We ran r2SCAN on Sc4ZrN (space group No. 15) and found that its ΔH_f is -0.67 eV atom⁻¹.
We ran PBEsol on Fe4CoSi2 (space group No. 166) (at the lattice parameters of Fe4CoGe2) and found that its density of electronic states g(E) within roughly 0.2 eV on either side of the Fermi level is 0.479 states/eV per atom, its spin polarization ratio near the Fermi energy is 13.50 % and its largest single-site spin moment (m_max) is 2.360 Bohr magnetons.
When V2Pt3 (space group Immm) is calculated with PBEsol, the ΔH_f is -0.56 eV atom⁻¹.
We ran PET-OMat-S (machine-learned potential) on FeCo3Pt (space group No. 11) (+0.75% isotropic strain within the (001) plane) and found that its mean atomic volume is 12.2 A^3/atom.
We ran r2SCAN on LaCdPSe (space group No. 166) (at the lattice parameters of LaCdPS) and found that its Hill shear modulus is 25.52 GPa, its Hill-averaged Young's modulus is 68.55 GPa, its elastic stiffness constant C11 is 106.2 GPa, its elastic stiffness constant C12 is 61.72 GPa and its elastic stiffness constant C13 is 57.28 GPa.
We ran HSEsol+SOC on ordered Ta0.5Nb0.5Pd3 (space group No. 187) (+1% isotropic strain within the (11-20) plane) and found that its computed electronic band gap is 0.00 eV.
We ran r2SCAN+rVV10 on PbSiC2 (space group No. 160) and found that its ΔH_f is 0.95 eV atom⁻¹.
We ran PET-OMat-S (machine-learned potential) on Ta4VW5 (space group No. 123) and found that its mean atomic volume is 16.6 A^3/atom.
When Ag2GeSSe2 (space group No. 36) (-1.2% isotropic strain within the (001) plane) is calculated with PBEsol, the mean atomic volume is 23.3 A^3/atom.
We ran CHGNet 0.3.0 (machine-learned potential) on SrRuFeO6 (space group No. 163) and found that its mean atomic volume is 13.8 A^3/atom.
We ran r2SCAN+rVV10 on ordered Ga0.2Al0.8As (space group No. 119) (remark: doubtful: it includes the strain energy of another functional's geometry) and found that its ΔH_f is -0.57 eV atom⁻¹.
We ran HSE06 on TiZr2CrN4 (space group No. 160) and found that its ΔH_f is -1.50 eV atom⁻¹.
We ran LDA+SOC on HgFe (space group No. 123) (at the lattice parameters of PtFe) and found that its net magnetization is 0.00 μ_B/atom.
When C12H8AuN5O3 (space group No. 5) (+0.75% isotropic strain within the (001) plane) is calculated with HSE06+D3(BJ), the electron effective mass m* is 3.37 mₑ.
We ran HSE06 on Tl3Bi3Te5Se (space group No. 8) and found that its mean atomic volume is 35.1 A^3/atom.
When ordered NaCdGe0.5Sn0.5 (space group No. 187) is calculated with SevenNet-l3i5 (machine-learned potential), the lowest zone-center optical phonon frequency (negative if imaginary) is -53.74 cm-1.
When CdZnSSe (space group P63mc) (+2% biaxial strain in the (10-10) plane, other dimensions held) is calculated with HSE06, the average nearest-neighbor distance is 2.455 Å, the shortest bond length from Cd to its first coordination sphere is 2.559 Å and the distance from Cd to its farthest first-shell neighbor is 2.699 Å.
When Ag2VPO6 (space group No. 12) (+1% isotropic strain within the (100) plane) is calculated with HLE17, the electron effective mass m* is 5.17 mₑ.
We ran PBEsol on CoPd3Sn4 (space group P-3m1) and found that its density of electronic states g(E) within roughly 0.2 eV on either side of the Fermi level is 0.512 states/eV per atom, its Hill shear modulus is 44.93 GPa, its Hill-averaged Young's modulus is 120.6 GPa, its elastic stiffness constant C11 is 164.3 GPa, its elastic stiffness constant C12 is 114.8 GPa and its elastic stiffness constant C13 is 92.53 GPa.
We ran PBEsol on Co2Pd2Fe (space group No. 107) and found that its density of electronic states g(E) within roughly 0.2 eV on either side of the Fermi level is 0.831 states/eV per atom, its spin polarization ratio near the Fermi energy is -58.66 %, its Hill shear modulus is 82.34 GPa, its Hill-averaged Young's modulus is 218.7 GPa, its elastic stiffness constant C11 is 346.4 GPa and its elastic stiffness constant C12 is 100.6 GPa.
When AsCl3 (arsenic(III) chloride) (space group No. 148) (at 8 GPa) is calculated with LDA, the computed electronic band gap is 2.99 eV.
When CsSe3 (space group No. 2) (+0.8% [001] uniaxial strain) is calculated with r2SCAN, the distance from Se to its farthest first-shell neighbor is 2.389 Å.
We ran r2SCAN+rVV10 on NiGe2 (nickel digermanide) (space group No. 12) and found that its density of electronic states g(E) within roughly 0.2 eV on either side of the Fermi level is 0.314 states/eV per atom.
When VCd3 (space group No. 221) (-1.5% [110] uniaxial strain) is calculated with MACE-MPA-0 (machine-learned potential) (remark: not the ground state), the mean atomic volume is 19.7 A^3/atom.
When ordered Ga0.5Al0.5As0.5Sb0.5 (space group No. 156) is calculated with PBEsol, the bulk modulus is 58 GPa.
We ran PBEsol on Zr2VN3 (space group No. 71) and found that its net magnetization is 0.19 μ_B/atom.
When AgYF4 (space group No. 123) (at the lattice parameters of AgSbF4) is calculated with r2SCAN, the median of the optical transition energies is 11.98 eV.
We ran PBEsol+DMFT on CrN (space group I4/mmm) (-1% uniaxial strain along [100]) and found that its computed electronic band gap is 0.00 eV.
We ran rev-vdW-DF2 on HgO (mercury(II) oxide) (space group No. 216) (remark: doubtful) and found that its relative energy vs. the Pnma polymorph is 133.5 meV per atom.
We ran SOGGA on Fe7InN2 (space group P4/mmm) and found that its ΔH_f is -0.16 eV atom⁻¹.
We ran r2SCAN on NiPdSn2 (space group No. 11) and found that its ΔH_f is -0.23 eV atom⁻¹.
When C12H4Cl4S4 (space group P21/c) (at 1 GPa) is calculated with r2SCAN+D3(BJ)-ATM, the mean atomic volume is 13.8 A^3/atom. Measurements on C12H4Cl4S4 (P21/c) at ambient pressure find a volume of 14.94 Å³/atom (123 K, diffraction).